Simulation summary

Calculations on gallium phosphide (GaP) (No. 166) with DFT-PBEsol yield a theoretical energy band gap of 0.78 eV. In the lab, GaP (F-43m) shows a band gap of 2.24 eV (300 K).
Calculations on Pt2Pd2GeSi3 (Pm) with DFT-PBE yield a formation energy per atom of -0.56 eV/atom.
Calculations on ordered Ga0.4Al0.6P0.6As0.4 (No. 8) (biaxially strained by -1.5% in the (100) plane) with DFT-PBE yield a longest Al bond length in the first coordination shell of 2.459 Å and a strain perpendicular to the (100) plane of 0.948 %.
Calculations on ordered Cd0.875Zn0.125S0.5Te0.5 (No. 160) with PET-OMat-S (machine-learned potential) yield a Hill-averaged shear modulus G_H of 13.91 GPa, a Young's modulus (Voigt–Reuss–Hill average) of 37.54 GPa, a second-order elastic constant C11 of 60.49 GPa, a second-order elastic constant C12 of 31.29 GPa, a second-order elastic constant C13 of 28.77 GPa and a second-order elastic constant C33 of 76.96 GPa.
With DFT-PBEsol, we obtain for strontium calcium lead oxide (Sr2CaPb3O9) (No. 65) (remark: doubtful: it includes the strain energy of another functional's geometry) a formation energy per atom of -1.65 eV/atom.
Calculations on GeS2 (No. 72) (biaxially strained by +2.4% in the (001) plane) with SCAN yield a theoretical energy band gap of 2.30 eV. Experimentally, unstrained GeS2 (amorphous) has an optical gap of 3.07 eV (298 K, Tauc gap).
Calculations on In4GaAs2Bi3 (I-4m2) with DFT-PBEsol (remark: doubtful) yield an electronic DOS in a window of about ±0.2 eV centered on the Fermi energy of 0.100 states/eV per atom.
With LAK, we obtain for barium hafnium niobium oxide (Ba2HfNbO6) (No. 123) a theoretical energy band gap of 0.00 eV.
With PBE+U, we obtain for titanium vanadium oxide (Ti2VO5) (No. 63) a highest spin moment of any atom of 2.320 Bohr magnetons.
Calculations on ordered In0.5Al0.5N (No. 26) with PET-OMat-S (machine-learned potential) (remark: without LO-TO splitting) yield a maximum zone-center phonon frequency (no LO-TO splitting) of 694 cm^-1.
With DFT-PBEsol, we obtain for a free-standing 2D crystal of hafnium tin titanium sulfide (Hf2SnTiS8) an electron affinity (EA) of 5.80 eV.
Calculations on cuprite Cu2O with DFT-r2SCAN yield a Poisson's ratio (Hill) of 0.476, a longitudinal wave speed c_L in a polycrystal of 4.662 km/s, an isotropic aggregate V_S of 0.989 km/s and a θ_D from elastic constants of 143.6 K. In the lab, Cu2O (Pn-3m) shows a Poisson's ratio of 0.453 (Cu2O type, 293 K, Hill average from single-crystal elastic constants, ultrasonic pulse), a longitudinal speed of sound of 4.5 km/s (single crystal) and a Debye temperature of 188 K (cuprite, 298 K).
Calculations on rock-salt LiCl (biaxially strained by +3% in the (110) plane) with DFT-r2SCAN yield a lowest optical-branch frequency at the BZ center (negative for an imaginary mode) of 123.1 cm^-1, an ε_∞ (isotropic average) of 2.772 and a n_∞ (orientational average) of 1.665. In the lab, unstrained LiCl (NaCl type, Fm-3m) shows a refractive index of 1.662 (at 589 nm, 291 K). In the lab, unstrained LiCl (rocksalt, Fm-3m) shows an electronic permittivity of 2.7 (long-wavelength electronic).
With rSCAN, we obtain for zirconium silicide (ZrSi) (No. 225) (remark: doubtful: it includes the strain energy of another functional's geometry) a formation energy per atom of -0.78 eV/atom. In experiments on ZrSi (phase not stated), the formation enthalpy is -35.4 kcal/mol (298 K).
With DFT-PBEsol, we obtain for MgTe (Fm-3m) a theoretical smallest direct gap of 2.269 eV. Measurements on MgTe (F-43m) find a band gap of 3.6 eV.
Calculations on ordered In0.5Ga0.25Al0.25P (No. 156) (P3m1-type order, 40% pairs of dissimilar atoms) with GFN1-xTB (tight binding) yield a ΔE relative to the P3m1 ordered structure (20% unlike pairs) of -43.82 meV atom⁻¹.